Simulation summary

Q: What does r2SCAN give for NaLiSc2O4 (space group R-3m)?
A: The static dielectric constant κ is 18.1.

Task: estimate the r2SCAN result for tetragonal lutetium tantalate (space group I41/a).
Answer: static dielectric constant κ 22.0
As measured, LuTaO4 (M'-type fergusonite, P2/a, P2/c) has a static permittivity of 16.2 (ceramic, 300 K, infrared reflectivity fit).

Q: What does r2SCAN give for Ba2SrTeO6 (space group C2/m)?
A: The static dielectric constant κ is 16.2.

Task: estimate the r2SCAN result for orthorhombic BeZnS2 (space group Pmc21).
Answer: static dielectric constant κ 7.9